Calculated properties

- hexagonal Y5Si3C in P63/mcm, +2.4% uniaxial deformation along [1-100]: MACE-MPA-0 (machine-learned potential) volume 22.3 Å³/atom
- monoclinic Co2Cu2AlGaAs2 in Pm, (100) biaxial strain, ε = -1.2%: PET-OMat-S (machine-learned potential) volume 13.9 Å³/atom
- monoclinic chromium platinum phosphide (Cr2Pt3P2) in C2/c: PBE volume 15.3 Å³/atom
- cubic RbO4I in F-43m, at 1.5 GPa: PBE volume 23.2 Å³/atom; vs expt.: RbO4I (I41/a) at ambient pressure: volume = 19.04 Å³/atom (diffraction)